Computed values

crystal & symmetry & system & theory & result & experimental value \\
\hline
SrMg$_{2}$Rh & Cmcm, No. 63 & - & DFT-LDA & density of states within about 0.2 eV of the Fermi energy 0.500 states/eV per atom & - \\
Y$_{6}$ZnTe$_{2}$ & P-62m, No. 189 & Te-site S, 1-in-6 replacement & BEEF-vdW & density of states within about 0.4 eV of the Fermi energy 1.246 states/eV per atom & - \\
Ruddlesden–Popper Sr3Ti2O7 & I4/mmm & Bi substituting for Ti, 1 in 8 & ωB97X & computed widest DOS gap near the Fermi level E$_{F}$ 2.242 eV; computed energy gap between occupied and unoccupied states 0.000 eV & undoped Sr3Ti2O7 (I4/mmm): band gap = 3.14 eV (powder, UV-visible diffuse reflectance) \\
Cu$_{3}$Sn & P6$_{3}$/mmc, No. 194 & Sn-site W, with 16.7% tungsten & r2SCAN meta-GGA & cell parameter a 5.438 Å; lattice parameter c 4.318 Å; average distance from the dopant site to its 12 nearest neighbors 2.645 Å; volume change per atom -1.592 % & - \\
Y$_{4}$Ga$_{2}$O & I4/mmm, No. 139 & neutral Ga vacancy, 35-atom host supercell & DFT (PBEsol) & density of states within about 0.4 eV of the Fermi energy 0.605 states/eV per atom & - \\
AsP$_{5}$ & Cm, No. 8 & nanosheet, N = 3 layers & DFT-LDA & hole conductivity effective mass (directional harmonic mean) 0.298 m₀ & - \\
LuPdAs & P31m & Ni substituting for Pd, 1 in 9 & HSE06 hybrid DFT & computed energy gap between occupied and unoccupied states 0.072 eV & - \\
MgYRh(10-10) surface & P-62m, No. 189 & 12.5 Å thin film & HSE06 hybrid DFT & vacuum work function 2.97 eV & - \\